half-Heusler hafnium nickel tin / BLYP / E_f -0.56 eV/atom
wurtzite zinc sulphide in P6_3mc / DFT (LDA) / C33 164 GPa / C44 30.6 GPa / C66 36.1 GPa; vs experiment: C33 = 140.8 GPa, C44 = 28.6 GPa, C66 = 32.4 GPa
honeycomb lithium iridate / DFT-PBE / C33 180 GPa / C44 45.7 GPa / C66 62.6 GPa
IrSe2 (iridium diselenide) in Pnma / PBE0 / calculated min. direct gap 1.84 eV
PbFeO(BO3) in Pnma / PBE0 / K0 67 GPa
c-zirconium(IV) nitride / DFT-r2SCAN / lattice constant a 6.779 Å; vs experiment: a = 6.74 Å (cubic (c-Zr3N4))
natalyite (NaVSi2O6) / r²SCAN+D4 / lattice constant a 9.628 Å / unit-cell parameter b 8.679 Å / lattice parameter c 5.280 Å / angle β between lattice vectors a and c 106.53 deg; vs experiment: a = 9.634, b = 8.741, c = 5.296 Å (on the paper's own axes)
CaTaO2N in Pmc21 / SCAN / atomic volume 12.2 Å3/atom
CaCu5-type lanthanum pentanickel in P6/mmm / HSEsol / C33 240 GPa / C44 59.2 GPa / C66 46.4 GPa; vs experiment: C33 = 230 GPa (hexagonal), C44 = 59.9 GPa (hexagonal)
CdSb in Pbca / r²SCAN+D4 / G (polycrystalline average) 22.0 GPa / isotropic Young's modulus 57.3 GPa / isotropic Poisson's ratio 0.303 / C11 72.3 GPa / C12 36.3 GPa / C13 31.3 GPa
CuFeSe2 (copper iron selenide) in P-42m / r²SCANh / calculated min. direct gap 1.46 eV
Li2BeF4 in R-3 / B3LYP / calculated min. direct gap 10.18 eV
HgCl2 in Pnma / vdW-DF3-opt2 / atomic volume 26.8 Å3/atom; vs experiment: volume = 27.37 Å³/atom (diffraction)
GaV4S8 in F-43m / BLYP / lattice constant a 9.961 Å; vs experiment: a = 9.661 Å (300 K, X-ray powder diffraction)
TlAgTe2 in I-4m2 / rVV10 / E_f -0.02 eV/atom; vs experiment: formation enthalpy = -71.51 kJ/mol (298 K, EMF)
cubic boron arsenide / AM05 (remark: without LO-TO splitting) / highest optical phonon frequency at Γ 691 1/cm; vs experiment: highest zone-centre phonon = 698 cm⁻¹ (zinc blende, single crystal, 294 K, Raman spectroscopy)
Nb in Im-3m / DFT-PBE / magnetization M 0.00 μB/atom
CsCl-type TlI in Pm-3m / DFT-PBE / atomic volume 39.3 Å3/atom; vs experiment: volume = 36.99 Å³/atom (diffraction)
BaCuTeF in P4/nmm / B3LYP / E_f -2.19 eV/atom
LiIn in Fd-3m / rev-vdW-DF2 / longitudinal sound speed cl 3.06 km s⁻¹ / shear wave velocity 1.37 km s⁻¹ / T_Debye 142 K
ferroelectric lithium niobate / HSE06+D3 / K0 130 GPa; vs experiment: bulk modulus = 114.9 GPa (trigonal, single crystal, 293 K, Hill average of single-crystal constants, adiabatic, resonance)
L12 ThRh3 / HSEsol / lattice constant a 4.051 Å; vs experiment: a = 4.173 Å (diffraction)
β-NaFeO2-type lithium thioindate / r²SCAN0 / lattice constant a 6.904 Å / unit-cell parameter b 8.071 Å / lattice parameter c 6.492 Å; vs experiment: a = 6.887, b = 8.05, c = 6.474 Å (diffraction, on the paper's own axes)
ZnSe (zinc selenide) / HSEsol / lattice constant a 5.635 Å; vs experiment: a = 5.667 Å (zinc blende, 300 K)